First-principles data

When ScZr2NbFe8 (R3m, No. 160) is calculated with r2SCAN+DMFT at 600 K with a fixed double counting, the percentage of magnetic-ion-derived states at the poorer edge of the DMFT gap Eg, reported as 0 if Eg is zero or set by a wide band is 0.00 %.
We ran r2SCAN+rVV10 on AlVSeS3 (P21, No. 4) and found that its V/N is 25.3 Å^3/atom.
When Cr2Cu5Ga3 (Pmmm, No. 47) is calculated with r2SCAN, the V/N is 13.1 Å^3/atom.
When As3F (P-3, No. 147) is calculated with r2SCAN+rVV10, the compression modulus is 20 GPa.
When the (211) surface of V2FeCo (Fm-3m) is calculated with r2SCAN+rVV10, the vacuum work function is 4.21 eV.
We ran r2SCAN+rVV10 on Al2HfTe5 (C2/m, No. 12) and found that its formation enthalpy is -0.67 eV per atom.
We ran r2SCAN on Fe3RuAl4 (I4/mmm) and found that its density ρ is 6.09 g/cm^3, its formation energy with respect to competing phases is 117 meV per atom, its crystal binding energy relative to isolated atoms is 4.65 eV per atom and its Fermi-level density of states is 0.50 per eV per atom.
When Ho4Ga2AlSi2 (C2/m, No. 12) is calculated with r2SCAN (remark: 4f moments left out; the magnetic order is undecided), the maximum local magnetic moment is 0.06 Bohr magnetons, the saturation magnetization is 0.03 T, the absolute value of the spin polarization at EF is 10 % and the energy gain of the FM state over the most stable alternative spin configuration is 1 meV per magnetic atom.
We ran r2SCAN on Fe3Sn (Pm-3m, No. 221) and found that its density ρ is 8.49 g/cm^3, its formation energy with respect to competing phases is 92 meV per atom, its crystal binding energy relative to isolated atoms is 4.22 eV per atom and its Fermi-level density of states is 0.39 per eV per atom.
When KCuMnF6 (P42/mmc) is calculated with r2SCAN+U (remark: not an altermagnet), the transport spin polarization for the optimal current direction is 0.00 %, the maximum altermagnetic spin splitting is 0.00 eV and the average altermagnetic (AM) splitting of opposite-spin bands is 0.000 eV.
We ran r2SCAN on YFe2RuB2 (R-3m) and found that its magnetization M is 0.67 μB/atom.
When Ni7B (C2/m) is calculated with r2SCAN (remark: the magnetic order is undecided), the magnetization M is 0.38 μB/atom.
When the (001) surface of CdBr2Cl3 (P1, No. 1) is calculated with r2SCAN+rVV10 (remark: may be polar), the surface energy per unit area is 0.22 J/m2.
We ran HSE06 on Na7VO6 (P42/nnm, No. 134) and found that its theoretical E_gap is 2.78 eV.
We ran r2SCAN on Ni3Si2 (Cmcm, No. 63) and found that its V/N is 11.1 Å^3/atom.
When Sr4CoFeN4 (P21/m, No. 11) is calculated with r2SCAN, the V/N is 18.5 Å^3/atom.
When PbY2ZrO6 (R3, No. 146) is calculated with r2SCAN, the shear modulus of elasticity is 51 GPa and the modulus of elasticity is 136 GPa.
When Bi2IrSe5 (P-1, No. 2) is calculated with HSE06+D3, the theoretical E_gap is 0.83 eV.
We ran r2SCAN on ZrGa3 (I4/mmm, No. 139) (no spin) and found that its V/N is 17.2 Å^3/atom. Measurements on ZrGa3 (I4/mmm) find a volume of 17.21 Å³/atom (diffraction).
When Nb6NiAl (Pm-3) is calculated with r2SCAN, the formation enthalpy is -0.14 eV per atom.
When Sr2Gd2O5 (R3m) is calculated with r2SCAN, the formation enthalpy is -3.25 eV per atom.
We ran r2SCAN+rVV10 on Sr2HfS4 (Pbam, No. 55) and found that its V/N is 24.6 Å^3/atom.
When Al2TiS4 (Pmmn) is calculated with r2SCAN+rVV10, the formation enthalpy is -1.34 eV per atom.
When CdGa6GeAs8 (F-43m, No. 216) (temperature: 300, doping: 20) is calculated with r2SCAN, the theoretical band gap (+) or band overlap (−) with spin–orbit coupling is -0.09 eV.